First-principles data

Q: What does GGA-PBE give for CdSiO3 (C2/m) (-3% biaxial strain in the (100) plane)?
A: The unit-cell parameter a is 15.53 angstrom, the b is 2.905 angstrom, the cell parameter along the c axis is 5.890 angstrom, the crystallographic density D_x is 4.717 g/cm³, the nearest-neighbor distance averaged over all atoms is 1.749 angstrom and the shortest Cd nearest-neighbour distance is 2.171 angstrom.
When unstrained CdSiO3 (orthorhombic) is measured, the density is 4.93 g/cm³ (298 K).

Task: estimate the SCAN result for ordered In₀.₅Sc₀.₅N (P4/mmm, tetragonal) (remark: doubtful).
Answer: harmonic average of the effective mass of holes over crystal directions 0.521 mₑ

Q: What does GGA-PBE give for CuMnRh2F12 (P-1) (remark: not the ground state)?
A: The formation energy is -1.74 eV per atom.

Q: What does mBJ give for YGaAlN₃ (yttrium gallium aluminum nitride) (Cm, monoclinic) (+3% [100] uniaxial strain, lateral dimensions fixed)?
A: The conduction-band effective mass is 0.81 mₑ.

Q: What does PET-OMAD-S (machine-learned potential) give for ordered Cd₀.₅Zn₀.₅O (P3m1, trigonal)?
A: The G_Hill is 26.53 GPa, the VRH Young's modulus is 73.96 GPa, the elastic stiffness constant C11 is 145.5 GPa, the elastic stiffness constant C12 is 94.34 GPa, the elastic stiffness constant C13 is 92.54 GPa and the elastic stiffness constant C33 is 207.5 GPa.

Q: What does SevenNet-0 (machine-learned potential) give for Au₂In₆Sn intermetallic (P3̄m1, trigonal) (biaxially strained by -2.4% in the (0001) plane)?
A: The E_strain is 2.553 meV/atom and the ⟨σ_∥⟩ (tension positive) is -0.619 GPa.

Q: What does r²SCAN give for TiPdSi₂ (titanium palladium silicide) (Pmc2₁, orthorhombic) ((100)-plane biaxial strain: +1%, cell clamped out of plane)?
A: The DOS within ~0.2 eV of E_F is 0.378 states/eV per atom.

Task: estimate the GGA-PBEsol result for a sheet of FeBrCl (on the lattice of CuBrCl).
Answer: nearest-neighbor distance averaged over all atoms 2.436 angstrom, vertical distance between the top and bottom atoms 2.972 angstrom and ⟨d_NN⟩ (Fe site, 4-fold coordination) 2.464 angstrom

Task: estimate the CHGNet 0.3.0 (machine-learned potential) result for face-centered cubic Au.
Answer: longitudinal wave speed c_L in a polycrystal 2.555 km/s, v_t (polycrystal) 0.655 km/s and Debye temperature derived from elastic moduli 84.66 K
When it is measured, the longitudinal speed of sound is 3.24 km/s (polycrystal, 295 K), the transverse speed of sound is 1.19 km/s (polycrystal) and the Debye temperature is 165 K (low-temperature value).

Task: estimate the SCAN result for BInNP (P3m1, trigonal).
Answer: DOS within ~0.2 eV of E_F 0.207 states/eV per atom

Q: What does PET-OMat-S (machine-learned potential) give for a sheet of ScAsSe2Te?
A: The lowest optical-branch frequency at the BZ center (negative for an imaginary mode) is 54.07 1/cm.

Task: estimate the PET-OMat-S (machine-learned potential) result for ordered Si₀.₅Ge₀.₅ (P3̄m1, trigonal) ((112̄0)-plane biaxial strain: +2.4%, cell clamped out of plane).
Answer: lowest optical-branch frequency at the BZ center (negative for an imaginary mode) 86.16 1/cm

Q: What does HSE06@PBE give for ordered In₀.₅Ga₀.₅AlO₃ (Cm, monoclinic) (+0.5% uniaxial strain parallel to [001])?
A: The computed lowest direct bandgap is 4.503 eV.

Q: What does GFN1-xTB (tight binding) give for rock-salt TiN (Fm-3m) (remark: without LO-TO splitting)?
A: The highest Γ-point phonon frequency is 283 1/cm.

Q: What does GGA-PBEsol give for TiWO5 (Amm2)?
A: The average volume per atom is 12.9 Å^3/atom.

Task: estimate the GGA-PBE result for Pr₆Fe₄Pt₁₃ intermetallic (Im3̄m, cubic).
Answer: unit-cell parameter a 9.698 angstrom

Q: What does WC give for B2 WMo (Pm-3m) (at 6 GPa) (remark: doubtful: it includes the strain energy of another functional's geometry)?
A: The ΔH relative to the CuPt structure type is -421.9 meV/atom.

Q: What does GGA-PBEsol give for WC-type NNb (at a pressure of 4 GPa)?
A: The lowest optical-branch frequency at the BZ center (negative for an imaginary mode) is 536.6 1/cm.

Task: estimate the r2SCAN+D3(BJ) result for BiBrTe (Pnma, orthorhombic) (remark: without LO-TO splitting).
Answer: highest Γ-point phonon frequency 154 1/cm
Measurements on BiBrTe (ambient-pressure layered phase, BiTeI type, P3m1) find a highest zone-centre phonon of 152 cm⁻¹ (single crystal, 300 K, Raman spectroscopy).

Task: estimate the GGA-PBE result for YNbInC (yttrium niobium indium carbide) (P6₃mc, hexagonal).
Answer: average volume per atom 18.8 Å^3/atom

Q: What does HSE06@PBE give for TaNbO₅ (tantalum niobium oxide) (Pmm2, orthorhombic) (biaxially strained by +2% in the (100) plane)?
A: The computed bandgap energy is 4.13 eV.

Task: estimate the HSE03 result for a 2D form of HfS₇SeSn₃ (with the lattice vectors of TiSn₃S₇Se).
Answer: computed lowest direct bandgap 1.245 eV

Task: estimate the PBE+D3(BJ) result for Zn2SO4 (P2/c) (+0.75% biaxial strain in the (001) plane).
Answer: unit-cell parameter a 5.559 angstrom, b 4.436 angstrom, cell parameter along the c axis 8.121 angstrom, crystallographic density D_x 3.773 g/cm³, nearest-neighbor distance averaged over all atoms 1.666 angstrom and shortest O nearest-neighbour distance 1.477 angstrom

Task: estimate the GGA-PBEsol result for cubic O₃SrTi (Pm3̄m, cubic) (-1.2% uniaxial strain parallel to [111]).
Answer: computed bandgap energy 1.75 eV
Measurements on unstrained O3SrTi (Pm-3m) find a band gap of 3.2 eV (298 K).

Q: What does PBE0@PBE give for PbGa₂O₄ (lead gallium oxide) (Cc, monoclinic) (biaxially strained by +0.75% in the (001) plane)?
A: The computed bandgap energy is 5.46 eV.

Task: estimate the HSE06@PBE result for ordered Sn₀.₁₂₅Si₀.₈₇₅C (P3m1, trigonal).
Answer: computed lowest direct bandgap 3.452 eV

Q: What does rigid-ion Morse (force field) give for MgZn3O4 (Amm2) (-2.4% uniaxial strain along [010])?
A: The average volume per atom is 11.7 Å^3/atom.

Q: What does HSE03 give for LaNaTi₂O₆ (lanthanum sodium titanium oxide) (P4/mmm, tetragonal)?
A: The computed bandgap energy is 3.15 eV.

Q: What does GGA-PBEsol give for ordered TiSi₀.₅Ge₁.₅ (C222₁, orthorhombic)?
A: The average volume per atom is 15.1 Å^3/atom.

Task: estimate the GGA-PBE result for MnFe₂CoNi₂ intermetallic (P2/m, monoclinic).
Answer: computed bandgap energy 0.00 eV

Task: estimate the r²SCAN result for ordered Zr₀.₅Ti₀.₅Nb₂N₃ (C2, monoclinic) (at a pressure of 6 GPa).
Answer: unit-cell parameter a 5.455 angstrom, b 9.151 angstrom, cell parameter along the c axis 5.347 angstrom, crystallographic density D_x 7.780 g/cm³, nearest-neighbor distance averaged over all atoms 2.144 angstrom and shortest Ti nearest-neighbour distance 2.111 angstrom

Q: What does PBE+D3(BJ) give for VS₂ (vanadium sulfide) (P3̄m1, trigonal) (biaxially strained by +2.4% in the (0001) plane)?
A: The unit-cell parameter a is 3.214 angstrom, the cell parameter along the c axis is 5.535 angstrom, the crystallographic density D_x is 3.860 g/cm³, the nearest-neighbor distance averaged over all atoms is 2.349 angstrom, the shortest V nearest-neighbour distance is 2.349 angstrom and the longest V–X distance (X = first-shell neighbor) is 2.349 angstrom.
Experimentally, unstrained VS2 (P-3m1) has a = 3.22 Å.